Simulation summary

compound & space group & case & method & remark & result & measured \\
\hline
orthorhombic Eu3In2P4 & Pnnm & - & PBE & - & cell volume per atom 25.2 Å3/atom & volume = 25.59 Å³/atom (90 K, diffraction) \\
monoclinic GaTe & - & on the r2SCAN+rVV10 structure & diffusion Monte Carlo & - & cohesion energy 3.16 eV/atom & - \\
hexagonal CdSe & - & on the r2SCAN+rVV10 structure & G0W0@r²SCAN & - & calculated smallest direct gap 1.89 eV & band gap = 1.7 eV (hexagonal) \\
orthorhombic SrBi2Nb2O9 & Cmc2_1 & - & B3LYP & the highest of several in any direction & ω_LO(q → 0) 875 1/cm & - \\
tetragonal UB4 & P4/mbm & - & HSE06, corrected for spin-orbit coupling & - & formation energy from the elements -0.68 eV/atom & formation enthalpy = -0.5093 eV/atom (298 K) \\
monoclinic TlGaSe2 & C2/c & - & r²SCAN+D4 & - & cell volume per atom 29.4 Å3/atom & volume = 28.00 Å³/atom (diffraction) \\
tetragonal Ba2ZrS4 & I4/mmm & - & HSEsol & - & calculated smallest direct gap 1.41 eV & - \\
huntite-type GdFe3(BO3)4 & - & - & optB86b-vdW & - & K_0 166 GPa & - \\
bowieite (Rh2S3) & - & - & vdW-DF3-opt2 & - & formation energy from the elements -0.58 eV/atom & formation enthalpy = -262.8 kJ/mol (298 K) \\
orthorhombic SmBiW2O9 & Pnma & - & r²SCAN+rVV10, corrected for spin-orbit coupling & - & formation energy from the elements -2.49 eV/atom & - \\
Ag2MoO4 & Fd-3m & - & optB88-vdW & - & unit cell dimension a 9.353 Å & a = 9.26 Å (spinel) \\
cubic KTaO3 & Pm-3m & - & revPBE & - & K_0 178 GPa & bulk modulus = 230 GPa \\
inverse spinel NiFe2O4 & Imma & - & r²SCAN+D4 & without LO-TO splitting & highest optical phonon frequency at Γ 667 1/cm & NiFe2O4 (alloy, Fd-3m): highest zone-centre phonon = 705 cm⁻¹ (295 K, polarized Raman) \\
ZrO2 & P42/nmc & - & r2SCAN & - & calculated bandgap energy 4.60 eV & band gap = 5.8 eV (tetragonal) \\
chalcopyrite MnGeP2 & - & - & vdW-DF-cx & in its own antiferromagnetic order & magnetic moment 0.00 μB/atom & - \\
zinc-blende BP & F-43m & - & PBE+D3 & - & cell volume per atom 11.4 Å3/atom & volume = 11.68 Å³/atom (diffraction) \\